First-principles data

Calculations on BaSr2As2 [P-3m1, No. 164] with N12 yield a calculated band gap of 1.32 eV.
Calculations on Zr4PtCu [P4/mmm] with LDA (VWN) yield a calculated band gap of 0.00 eV.
With PBEsol+DMFT, we obtain for ZrNbVN3 [Cm, No. 8] a calculated band gap of 0.00 eV.
Calculations on ZrSn3S6Se2 [R-3m, No. 166] (cell parameters taken from TiSn3S6Se2) with HSE06 hybrid DFT yield a calculated band gap of 1.19 eV.
Calculations on pyrite-type SiN2 with TASK yield a calculated band gap of 6.29 eV.
Calculations on FeInF6 [R-3, No. 148] with GW (G0W0 from HSE06) (remark: not the ground state) yield a calculated band gap of 8.30 eV.
Calculations on HfPtNiZn [F-43m, No. 216] (+2% biaxial strain parallel to (111), zero out-of-plane strain) with DFT (PBEsol) yield a calculated band gap of 0.00 eV.
With MS-B86bl, we obtain for strontium indium oxide [C2, No. 5] a calculated band gap of 1.50 eV. In the lab, SrIn2O4 (orthorhombic, Pnma) shows a band gap of 3.8 eV (powder, UV-vis diffuse reflectance).
Calculations on Mo4Pt3Cu [Cmm2, No. 35] with HSE06 hybrid DFT yield a calculated band gap of 0.00 eV.
With GW (G0W0 from HSE06), we obtain for KTlIn2Cl4 [P2/m, No. 10] (cell parameters taken from RbTlIn2Cl4) a calculated band gap of 3.72 eV.
With LDA (VWN), we obtain for Fe3N2 [I4/mmm, No. 139] (ε_[100] = +1.5%, uniaxial) (remark: not the ground state) a calculated band gap of 0.00 eV.
Calculations on TaPt2SSe5 [P3m1, No. 156] (+1.6% (0001) biaxial strain) with HSE12+SOC yield a calculated band gap of 0.00 eV.
With OFR2, we obtain for RbLiSnCl6 [P312, No. 149] (+1.6% (0001) biaxial strain) a calculated band gap of 3.20 eV.
Calculations on Hf4N [Pm-3m] (-1.5% uniaxial strain along [001]) with HSE03 yield a calculated band gap of 0.00 eV.
Calculations on InCu [P6_3/mmc, No. 194] with DFT (PBEsol) yield a calculated band gap of 0.00 eV.
With HSE06 hybrid DFT, we obtain for Mg2Cd2TeS3 [Cm] a calculated band gap of 1.84 eV.
With HSEsol+SOC, we obtain for Zr2AgIn [Cmmm, No. 65] (cell parameters taken from Zr2ZnIn) a calculated band gap of 0.00 eV.
Calculations on Nb6PdPt [Pm-3] with OFR2 yield a calculated band gap of 0.00 eV.
Calculations on Cs3LaSc2S6 [Cm, No. 8] with DFT-LDA yield a calculated band gap of 1.83 eV.
With HSE06 hybrid DFT, we obtain for ordered RhCd0.5Hg1.5 [Cmmm, No. 65] (ε_[010] = +1.5%, uniaxial) a calculated band gap of 0.00 eV.
Calculations on TlBiCl6 [P312, No. 149] with MN12-SX yield a calculated band gap of 3.04 eV.
With r2SCAN+rVV10, we obtain for Cu3In2GaO6 [C2/m, No. 12] a calculated band gap of 0.77 eV.
Calculations on GeSi3C4 [P-4m2] (-3% uniaxial strain along [001]) with HISS yield a calculated band gap of 2.59 eV.
Calculations on ellisite (Tl3AsS3) [R3m] (on the lattice of Tl3SbS3) with HSE06 hybrid DFT yield a calculated band gap of 1.93 eV.
With TASK, we obtain for wurtzite ZnS [P63mc] (+2.25% uniaxial strain along [1-100], other dimensions held) a calculated band gap of 3.80 eV. Experimentally, unstrained ZnS (2H, P63mc) has a band gap of 3.91 eV (2 K, gap at Gamma).
With HSE06 hybrid DFT, we obtain for In3AlN3As [Pm, No. 6] a calculated band gap of 0.00 eV.
With optB88-vdW, we obtain for NbVIr2 [P4/mmm, No. 123] a calculated band gap of 0.00 eV.
With revPBE0, we obtain for two-layer pseudowollastonite (monocalcium silicate) a calculated band gap of 7.45 eV.
With HSE06 hybrid DFT, we obtain for ordered Sn0.25Ge0.75Se0.5Te0.5 [Cm, No. 8] a calculated band gap of 0.60 eV.
Calculations on palladium diphosphide [C2/c, No. 15] (-2.4% strain along [001], no Poisson relaxation) with DFT-LDA yield a calculated band gap of 0.36 eV. Experimentally, unstrained PdP2 (C2/c) has a band gap of 0.65 eV.
Calculations on Cd2Sn2As2BiSb [C2, No. 5] (P = 0.5 GPa) with HSE06 hybrid DFT (remark: doubtful: the gap is so narrow that the bands may be crossed or inverted) yield a calculated band gap of 0.11 eV.
With HSE06 hybrid DFT, we obtain for ordered Mg0.5Zn0.5O [Cmmm, No. 65] (+1.5% biaxial strain parallel to (001), zero out-of-plane strain) a calculated band gap of 3.69 eV. Experiment gives Mg0.5Zn0.5O (alloy) a band gap of 4.5 eV (film, metastable solid solution).